Within LDA, CdCl2-type Cl₂Ni is found to have a cell volume per atom of 18.0 Å^3/atom. Measurements on it find a volume of 20.31 Å³/atom (diffraction).